Calculated properties

Task: estimate the MACE-MPA-0 (machine-learned potential) result for TiTa2WCo8 (P3m1).
Answer: volume 12.5 Å3/atom

Task: estimate the GFN1-xTB (tight binding) result for NiSi2 (Fm-3m) (+2.4% uniaxial strain along [001]).
Answer: strain energy -0.733 meV/atom and uniaxial stress (tension positive) -0.411 GPa

Q: What does PET-MAD-S 1.6 (machine-learned potential) give for TaSbO5 (P2/m) (+2.4% biaxial strain in the (001) plane)?
A: The volume is 12.7 Å3/atom.

Experiment gives Cr2MnO4 (Fd-3m) a band gap of 2.5 eV (single crystal, 10 K, optical conductivity onset from reflectivity).
Task: estimate the DFT (r2SCAN) result for Cr2MnO4 (Fd-3m) (remark: doubtful).
Answer: calculated VBM–CBM gap 1.79 eV

When VLaO3 (Pm-3m) is measured, the volume is 11.96 Å³/atom (diffraction).
Task: estimate the DFT (PBEsol) result for VLaO3 (Pm-3m) (remark: not the ground state).
Answer: volume 11.3 Å3/atom

Task: estimate the TPSS result for ZnMgSi2N4 (Pc).
Answer: calculated direct gap Eg,dir 4.027 eV

Task: estimate the PET-OMAD-S (machine-learned potential) result for PbSi3Ge4 (P3m1).
Answer: formation energy 0.16 eV atom⁻¹

Q: What does MACE-MPA-0 (machine-learned potential) give for CoMgO2 (Cm) (-1% biaxial strain in the (100) plane)?
A: The volume is 12.1 Å3/atom.

Task: estimate the DFT (r2SCAN) result for AlGaIn2P4 (Cm).
Answer: lowest optical phonon frequency at Γ (imaginary shown as negative) 60.60 cm⁻¹, mean electronic dielectric constant ε∞ 8.966 and orientationally averaged refractive index in the long-wavelength limit 2.994

Task: estimate the DFT (PBE) result for CuAu-I InAlAs2.
Answer: volume 26.5 Å3/atom

Q: What does DFT (PBE) give for WTi (Cmmm) (+1.6% biaxial strain in the (010) plane)?
A: The first-shell W bond distance (max.) is 2.792 angstrom and the (010) out-of-plane strain is -1.397 %.

Q: What does revPBE give for AuNi3 (Pm-3m)?
A: The formation energy is 0.08 eV atom⁻¹.